Calculated properties

Task: estimate the rev-vdW-DF2 result for α-titanium (P63/mmc).
Answer: cell volume per atom 16.9 Å³/atom
As measured, it has a volume of 17.66 Å³/atom (diffraction).

Task: estimate the HSE06+D3 result for calciotantite (CaTa4O11).
Answer: static dielectric constant ε0 33.4
Experimentally, it has a static permittivity of 52.3 (along c, LCR meter).

Task: estimate the G₀W₀@HSE06 result for wolframite indium orthotantalate (using the r²SCAN-relaxed structure).
Answer: calculated energy gap 6.13 eV

Q: What does HSEsol give for cubic cesium hexabromostannate(IV)?
A: The cell volume per atom is 35.2 Å³/atom.

Task: estimate the PBE+D3 result for α-PbAlO(BO3).
Answer: enthalpy of formation -2.35 eV atom⁻¹

Q: What does r2SCANh give for alpha-GeTe (R3m)?
A: The enthalpy of formation is -0.02 eV atom⁻¹.
Experimentally, it has a formation enthalpy of -7.8 kcal/mol (298 K).

Task: estimate the BLYP result for ThCr2Si2-type LaPd2As2.
Answer: cell volume per atom 21.3 Å³/atom

Q: What does r2SCAN give for orthorhombic perovskite sodium trifluoromanganate?
A: The cell volume per atom is 12.5 Å³/atom.
Experiment gives NaMnF3 (Pnma) a volume of 12.76 Å³/atom (diffraction).

Q: What does optB88-vdW give for potassium red bronze (KMo3O9)?
A: The lattice parameter a is 14.341 angstrom, the cell length b is 7.716 angstrom, the lattice constant c is 6.415 angstrom and the ∠(a, c) is 92.47 °.

Q: What does RPBE give for Nb5Ga3 (I4/mcm)?
A: The lattice parameter a is 10.419 angstrom and the lattice constant c is 5.111 angstrom.
Experiment gives it a = 10.306, c = 5.07 Å (W5Si3 type).

Q: What does r2SCAN+D4 give for SrBi2Nb2O9 (Cmc21) (remark: the highest polar mode's)?
A: The zone-centre transverse optical phonon frequency is 891 1/cm.

Task: estimate the vdW-DF-cx, Reuss's bound, as under hydrostatic pressure result for alpha-BeH2 (Ibam).
Answer: B0 25 GPa

Task: estimate the PBE0 result for orthorhombic diruthenium trisilicide.
Answer: calculated energy gap 1.75 eV
In experiments on Ru2Si3 (Pbcn), the band gap is 1.04 eV (orthorhombic, single crystal).

Q: What does PBEsol give for TaPt3 (P21/m)?
A: The lattice parameter a is 4.872 angstrom, the cell length b is 5.538 angstrom, the lattice constant c is 9.277 angstrom and the ∠(a, c) is 100.64 °.

Q: What does HSE06 give for rock-salt strontium monoxide (Fm-3m)?
A: The cell volume per atom is 17.1 Å³/atom.
As measured, it has a volume of 17.01 Å³/atom (diffraction).

Task: estimate the revTPSS result for zircon-type yttrium chromate(V).
Answer: cell volume per atom 13.3 Å³/atom
In the lab, it shows a volume of 13.17 Å³/atom (diffraction).

Task: estimate the HSE06 result for Tl4Ta2S11 (P-1).
Answer: lattice parameter a 8.229 angstrom, cell length b 9.215 angstrom, lattice constant c 13.336 angstrom, interaxial angle alpha 71.91 °, ∠(a, c) 88.77 ° and interaxial angle gamma 84.14 °

Q: What does revPBE+D3 give for sinoite (disilicon dinitride oxide)?
A: The enthalpy of formation is -1.60 eV atom⁻¹.
Experimentally, it has a formation enthalpy of -887.5 kJ/mol (sinoite, 298.15 K).

Task: estimate the vdW-DF-cx result for Ce3Ga3Ge2O10S3 (P-62c).
Answer: enthalpy of formation -2.15 eV atom⁻¹

Q: What does r2SCAN+rVV10 give for YAP (yttrium monoaluminate)?
A: The cell volume per atom is 10.1 Å³/atom.
Experimentally, YAlO3 (P63/mmc) has a volume of 12.34 Å³/atom (diffraction).

Task: estimate the r2SCANh result for zinc-blende cadmium monosulfide.
Answer: enthalpy of formation -0.84 eV atom⁻¹
In experiments on CdS (F-43m), the formation enthalpy is -148 kJ/mol (give or take 0.022, at 298 K, by oxide melt solution calorimetry).

Task: estimate the HSEsol result for WOCl4 (I4).
Answer: highest Γ-point phonon frequency including LO-TO splitting 958 1/cm

Task: estimate the RPBE result for ScOs2 (P63/mmc).
Answer: cell volume per atom 17.0 Å³/atom

Q: What does SCAN give for pyrochlore KOs2O6?
A: The m_spin(Os) is 0.60 μ_B.

Q: What does BEEF-vdW give for BaLa2In2S7 (Pbam)?
A: The lattice parameter a is 11.785 angstrom, the cell length b is 12.600 angstrom and the lattice constant c is 4.108 angstrom.

Q: What does HSE06+D3 give for EuMnO3 (Pnma)?
A: The m_spin(Eu) is 5.87 μ_B and the m_spin(Mn) is 3.28 μ_B.

Task: estimate the mBJ result for zircon-type dysprosium orthovanadate (using the r²SCAN-relaxed structure) (remark: 4f levels left out).
Answer: calculated Eg (direct) 3.81 eV
In the lab, it shows an optical gap of 3.72 eV (roughly, at an unstated temperature, by diffuse reflectance, on a polycrystal).

Q: What does r2SCAN give for lithium fluoride?
A: The longitudinal sound speed is 7.55 km s⁻¹, the shear wave velocity is 4.62 km s⁻¹ and the characteristic Debye temperature Θ is 759 K.
Measurements on it find a longitudinal speed of sound of 7.2 km/s (298 K), a transverse speed of sound of 4.301 km/s (rock salt, 295 K, adiabatic, Hill average from single-crystal constants, ultrasonic pulse) and a Debye temperature of 730 K (approximate, at or below 40 K).

Task: estimate the B3LYP result for rutile tin(IV) oxide (P42/mnm).
Answer: calculated Eg (direct) 2.83 eV
Measurements on it find a band gap of 3.6 eV (n-type).

Task: estimate the rev-vdW-DF2 result for Ba2GaSe4 (P21/c).
Answer: enthalpy of formation -1.48 eV atom⁻¹

Task: estimate the RPBE result for B2 RhGa (Pm-3m).
Answer: lattice parameter a 3.058 angstrom
Experiment gives RhGa (Pm-3m) a = 3.006 Å (B2).

Task: estimate the r2SCAN+D3 result for C15 ytterbium dialuminide.
Answer: cell volume per atom 19.6 Å³/atom